First-principles data

[r2SCAN] VMn₃ [Fm3̄m, No. 225]: largest atomic moment = 3.69 μB, magnetisation = 0.15 T, size of the spin polarisation at Fermi level = 18 %
[r2SCAN] lead manganite (PbMnO₃) [Fd3̄m, No. 227]: energy of formation = -1.59 eV/atom
[r2SCAN+rVV10] trirubidium hydrogen diselenate (Rb₃HSe₂O₈) [C2/c, No. 15]: energy of formation = -1.42 eV/atom
[vdW-DF-cx] PtTe2 [P-3m1]: energy of formation = -0.38 eV/atom; vs expt.: formation enthalpy -81 kJ/mol (powder, 298.15 K, calorimetry)
[a test of r2SCAN's magnetic order (no splitting calculated)] LiMgIrO₄ [Imma, No. 74]: mean altermagnetic splitting in HSE06 = 0.000 eV
[r2SCAN+rVV10] bromine monochloride (BrCl) [Cmcm, No. 63]: energy of formation = -0.13 eV/atom
[r2SCAN] BaPd2GeP [P4/nmm]: bulk modulus = 43 GPa
[r2SCAN] vanadium diphosphide (VP₂) [C2/m, No. 12]: volume = 13.6 Å³/atom
[r2SCAN] KIrCl₂F₄ [C2/c, No. 15]: largest atomic moment = 0.82 μB, magnetisation = 0.00 T, lead of parallel spins over the best other order = -2.9 meV per magnetic atom
[r2SCAN+rVV10] Ba(HF₂)F [P4₂/mnm, No. 136]: computed band gap = 6.64 eV
[r2SCAN+U] LaPrFe₂O₆ [Pmc2₁, No. 26] (remark: 4f moments left out): largest atomic moment = 3.93 μB, magnetisation = 0.00 T, lead of parallel spins over the best other order = -236 meV per magnetic atom
[r2SCAN+D4] NH₄PBr₄ [P1̄, No. 2]: volume = 21.3 Å³/atom
[HSE06] BiSnBr₂ [P3̄m1, No. 164]: computed band gap = 0.36 eV
[rev-vdW-DF2] Cs2LiGaP2 [Ibam]: energy of formation = -0.59 eV/atom
[r2SCAN+rVV10] ordered K₀.₅Na₀.₅Br [R3̄m, No. 166]: density = 3.06 g/cm³, energy above competing phases = 13 meV/atom, cohesive energy = 3.13 eV/atom
[r2SCAN0] ordered Cs₀.₅K₀.₅CaF₃ [Cmmm, No. 65]: computed least direct gap = 10.12 eV, density = 3.44 g/cm³, energy above competing phases = 18 meV/atom